B20 NiSi [P213] by r2SCAN → cell volume per atom 11.1 Å3/atom; vs expt.: NiSi (Pnma): volume = 12.10 Å³/atom (diffraction)
C6H8Cl2N2Pd [P2/c] by r²SCAN+rVV10 → cell volume per atom 11.2 Å3/atom; vs expt.: volume = 11.60 Å³/atom (296 K, diffraction)